Calculated properties

formula, symmetry, method, remark, result, experiment
Sc16GaGe7Se32, P-43m, PBEsol, -, bulk modulus 55 GPa, -
Ta2Mo (110), I4/mmm, the study of adsorption in HSE06+D4 (starting from r²SCAN's structures), -, adsorption energy of O by HSE06+D4 -2.25 eV, -
ZrPd5Si, P4/mmm, RPBE, −0.53 eV on another face, adsorption energy of H by RPBE -0.30 eV, -
NbP, Fm-3m, r2SCAN, -, calculated band gap 0.0 eV, "NbP (non-centrosymmetric tetragonal, I41md): band gap = 0 eV (metallic, no gap)"